Computed values

Q: What does BEEF-vdW give for Zr6SiP2 (P-62m)?
A: The volume is 19 Å3/atom.

Task: estimate the SevenNet-0 (machine-learned potential) result for CuMg5 (P4/mmm).
Answer: volume 20 Å3/atom

Q: What does SevenNet-l3i5 (machine-learned potential) give for Re3Si (Fm-3m)?
A: The volume is 14 Å3/atom.

Task: estimate the MACE-MPA-0 (machine-learned potential) result for Sc4RhPt2Ga (R-3m).
Answer: volume 18 Å3/atom

Task: estimate the PET-OMat-S (machine-learned potential) result for BaSr2Zn4 (Immm).
Answer: volume 31 Å3/atom

Q: What does DFT (PBEsol) give for 15R-ZnS (R3m) (-1.5% axial strain in the [0001] direction)?
A: The volume is 19 Å3/atom.
In the lab, unstrained ZnS (15-layer polytype, R3m) shows a volume of 19.85 Å³/atom (diffraction).

Task: estimate the DFT (PBEsol) result for BaAg2HfTeS2Se (P1).
Answer: volume 27 Å3/atom

Task: estimate the DFT-LDA result for BiNO2F6 (Cmmm) (remark: doubtful: it relaxed to a cell whose proportions differ from the given one's by over 8%).
Answer: volume 12 Å3/atom